formula	symmetry	case	expt.	method	remark	result
hexagonal Ag2O	P-3m1	(0001) in-plane biaxial strain of +1.5%	unstrained Ag2O (Pn-3m): highest zone-centre phonon 540 cm⁻¹ (powder, 300 K, far-infrared absorption)	LDA	without LO-TO splitting	highest zone-center phonon frequency 344 cm⁻¹
GaAl2B2As5	Imm2	-3% [100] uniaxial strain	-	r2SCAN	-	lowest optical phonon at the zone centre (negative if imaginary) 71.53 cm⁻¹
BaCd2P2	P-3m1	-	band gap 1.51 eV (extrapolated with Varshni's formula, for 0 K, by photoluminescence)	r2SCAN	-	calculated smallest direct gap 1.023 eV
Al3SbAs2	P3m1	-	-	PW91	-	mean electron effective mass 0.11 electron masses
ordered Sn0.125Si0.875	R3	at p = 3 GPa	-	PBEsol	-	calculated band gap 0.00 eV
B4NPSb2	R3m	-	-	r2SCAN	doubtful: it includes the strain energy of another functional's geometry	formation energy 0.43 eV per atom
FeGa3	P42/mnm	-	-	vdW-DF-cx	doubtful	mean electron effective mass 0.99 electron masses
TiNi15Al4	P4/mmm	-	-	PBEsol	-	lattice constant a 3.531 Å; lattice constant c 17.56 Å; density 7.858 g/cm³; mean distance to the nearest neighbour 2.484 Å; shortest distance from Al to its first shell of neighbours 2.475 Å; longest distance from Al to its first shell of neighbours 2.497 Å
ordered Ga0.5Al0.5N	P3m1	+1.5% [1-100] uniaxial strain	-	PET-OMat-S+D3(BJ) (machine-learned potential)	-	lowest optical phonon at the zone centre (negative if imaginary) 181.1 cm⁻¹
AlBNP	P3m1	(0001) in-plane biaxial strain of +2%	-	PBE	-	strain normal to the (0001) plane -0.567 %
Cs2Pb2Cl3Br3	Cm	(100) in-plane biaxial strain of +1.6%	unstrained CsPbBr1.5Cl1.5 (alloy, Pnma): band gap 2.6 eV (diffuse reflectance)	GLLB-SC	-	calculated band gap 3.00 eV
Hf2Sn2TeS3Se4	-	sheet, +1% biaxial strain in its plane	-	PBE	-	ionization potential 5.92 eV
Sr2HfRuO6	C2/m	-	-	LDA	-	net magnetic moment 0.20 μB per atom
Mo5Al3	I4/mcm	-	-	PET-OMat-S (machine-learned potential)	-	volume 15.4 Å³ per atom
Ca3Zn2CdS3Se3	P31m	-	-	PET-OMAD-S (machine-learned potential)	-	formation energy -1.23 eV per atom
Li2Si2O5	Ccc2	(001) in-plane biaxial strain of +2%	-	PBEsol	-	longest distance from Si to its first shell of neighbours 1.668 Å; strain normal to the (001) plane -1.162 %
As4SSe3I4	Pm	-	-	PBEsol+D3(BJ)	-	mean electron effective mass 0.22 electron masses
Si	Pm-3m	at 2.5 GPa	Si (Fd-3m) at ambient pressure: volume 20.02 Å³/atom (298 K, diffraction)	PBE	-	volume 15.8 Å³ per atom
Au2CuInSn4	P2/m	-	-	r2SCAN	-	formation energy -0.02 eV per atom
KBiTi2O6	P4/mmm	at 10 GPa	K0.5Bi0.5TiO3 (alloy, P4mm) at ambient pressure: optical gap 3.01 eV (ceramic, direct, UV-visible)	r2SCAN	-	calculated band gap 2.36 eV
SrRuS3	Imma	-	-	r2SCAN	doubtful: it includes the strain energy of another functional's geometry	formation energy -0.98 eV per atom
BaCu3Ru4O12	Im-3	-	-	SevenNet-l3i5 (machine-learned potential)	-	shear modulus (Hill average) 68.31 GPa; Young's modulus (Hill average) 184.5 GPa; elastic constant C11 320.7 GPa; elastic constant C12 147.9 GPa; elastic constant C44 58.33 GPa; Poisson's ratio (Hill average) 0.350
W5Mo2C7	Cm	+2.4% uniaxial strain along [001]	-	vdW-DF-cx	-	density of states within about 0.4 eV of the Fermi level 0.179 states/eV per atom
TiMoGe	R3m	-	-	PBE	-	formation energy 0.05 eV per atom